| Crystal | Symmetry | System | Method | Remark | Result | experiment |
|---|---|---|---|---|---|---|
| tetragonal ordered Mg$_{0.4}$Hg$_{0.2}$Zn$_{0.4}$Te | I-4m2 | - | HSE06 | - | ΔH$_f$ -0.70 eV per atom | - |
| monoclinic Ni1 Sc5 | C2/m | under 4 GPa | MS-B86bl | - | density of states within about 0.2 eV of the Fermi energy 1.225 states/eV per atom | - |
| tetragonal Ag1 Bi4 Ni1 | P4/mmm | cell parameters taken from NiAgIn$_4$ | WC | - | density of states within about 0.2 eV of the Fermi energy 0.322 states/eV per atom | - |
| cubic Co1 Ge1 Ir1 Mn1 | F-43m | - | r2SCAN | - | bulk elastic modulus 215 GPa | - |
| tetragonal Cr1 Pt6 V1 | P4/mmm | +0.75% biaxial strain parallel to (001) | BEEF-vdW | - | density of states within about 0.2 eV of the Fermi energy 1.043 states/eV per atom; spin polarization near the Fermi level 50.65 %; largest single-site spin moment (m$_{max}$) 3.205 Bohr magnetons; strain energy 1.390 meV per atom; mean in-plane stress σ$_∥$ (positive = tensile) 2.026 GPa | - |
| HfZr7 | Immm | - | r2SCAN | - | mean atomic volume 23.1 Å^3/atom | - |
| rhombohedral Cr2 Ta5 | R-3m | - | HSE06 | - | density of states within about 0.2 eV of the Fermi energy 0.815 states/eV per atom | - |
| Ba2GaVO6 | Fm-3m | - | vdW-DF-C09 | - | calculated direct band gap 1.655 eV | - |
| rhombohedral Co1 Ge1 In2 O6 | R3 | - | PBEsol+DMFT | - | largest screened d-shell local moment in the paramagnetic phase 2.874 Bohr magnetons; largest instantaneous d-shell magnetic moment 2.898 Bohr magnetons | - |
| La4PdPt3Si4 | Cc | - | r²SCAN-L | - | density of states within about 0.4 eV of the Fermi energy 0.642 states/eV per atom | - |
| orthorhombic Ge1 Si1 Ta1 Zr1 | Pmmm | - | WC | - | density of states within about 0.2 eV of the Fermi energy 0.504 states/eV per atom; average v$_F$ 5.843 10⁵ m/s | - |
| hcp Al | P63/mmc | +1.8% shear strain between [0001] and [11-20] | PBEsol | doubtful: the k-mesh, or the interpolation on it, may be too coarse | strain energy 0.260 meV per atom; shear stress 0.262 GPa | - |
| rock-salt germanium(II) sulfide | - | - | r2SCAN | - | mean atomic volume 19.5 Å^3/atom | GeS (Pnma): volume 20.48 Å³/atom (diffraction) |
| monoclinic Ag6 Co3 Cu6 Ru1 | Pm | uniaxial strain ∥ [100]: +0.5% | HSE06 | - | density of states within about 0.4 eV of the Fermi energy 0.290 states/eV per atom; spin polarization near the Fermi level -18.28 %; largest single-site spin moment (m$_{max}$) 2.310 Bohr magnetons | - |
| monoclinic O4 Ta1 Ti1 | P2$_1$/c | - | r2SCAN | - | calculated density 7.218 g/cm3; average distance from each atom to its closest neighbor 1.926 angstrom; lattice constant a 7.237 angstrom; b 5.110 angstrom; lattice parameter c 7.414 angstrom; interaxial angle β in the conventional cell 100.7 degrees | - |
| monoclinic Au2 Cu3 O6 Y1 | C2/m | - | PBEsol | doubtful | directionally averaged hole effective mass (harmonic mean) 2.289 m_0 | - |
| tetragonal B4 Cr1 Nb4 Os1 | P4/m | - | HSE06 | doubtful: it includes the strain energy of another functional's geometry | ΔH$_f$ -0.67 eV per atom | - |
| monoclinic C4 Co1 Y3 | C2/m | - | HSE06 | - | calculated bandgap energy 0.00 eV | - |
| rhombohedral Ag1 In2 Zn1 | R-3m | (0001) plane strained biaxially by +2.4%, remaining dimensions unchanged | LDA | doubtful | average v$_F$ 9.446 10⁵ m/s | - |
| orthorhombic vanadium(II) selenide (VSe) | Cmcm | - | PBEsol | doubtful: the gap is so narrow that the bands may be inverted | directionally averaged hole effective mass (harmonic mean) 0.347 m_0 | - |
| tetragonal Ba1 Fe1 La1 Mg2 | P4/mmm | - | PBEsol | - | density of states within about 0.2 eV of the Fermi energy 0.924 states/eV per atom; G$_{VRH}$ 22.82 GPa; E$_{Hill}$ 57.03 GPa; C11 75.18 GPa; C12 2.80 GPa; C13 19.97 GPa | - |
| monoclinic Mg1 Pb1 Se5 Sn3 | Cm | uniaxial strain ∥ [001]: -0.5% | HSE06 | - | mean atomic volume 26.6 Å^3/atom | - |
| LiInGa4Se8 | P-42m | - | PBEsol | - | G$_{VRH}$ 17.17 GPa; E$_{Hill}$ 44.01 GPa; C11 58.64 GPa; C12 42.54 GPa; C13 20.36 GPa | - |
| monoclinic C1 N4 Si1 Sr2 | C2/m | -2.4% biaxial strain parallel to (001) | PBEsol | - | mean atomic volume 17.8 Å^3/atom | - |
| NaIn3As2Se2 | P-4m2 | - | HSE06 | - | calculated bandgap energy 1.11 eV | - |
| hexagonal Au3 Ni2 Sr1 | P6/mmm | - | PBEsol+SOC | - | total magnetic moment per atom 0.04 μB/atom | - |
| monoclinic Al2 Ti2 W1 | C2/m | under 10 GPa | r2SCAN | - | maximum first-shell bond length around titanium 3.271 angstrom; ΔV/V$_0$ -5.934 % | - |
| orthorhombic Al2 Hf1 N2 V1 | Amm2 | - | PBEsol | - | density of states within about 0.2 eV of the Fermi energy 0.568 states/eV per atom | - |
| CoPt3 | Pm-3m | +1.5% uniaxial strain along [110] | r2SCAN | - | mean atomic volume 14.6 Å^3/atom | unstrained CoPt3 (Pm-3m): volume 14.06 Å³/atom (diffraction) |
| rhombohedral Ge1 In1 P1 | R3m | - | BLYP | - | density of states within about 0.2 eV of the Fermi energy 0.299 states/eV per atom; average v$_F$ 7.632 10⁵ m/s | - |
| tetragonal Co1 In2 S4 | I-4 | - | v2-sregTM | - | total magnetic moment per atom 0.43 μB/atom | - |
| hexagonal ordered Si$_{0.5}$Sn$_{0.5}$ | P6$_3$mc | - | MS2 | - | mean atomic volume 27.1 Å^3/atom | - |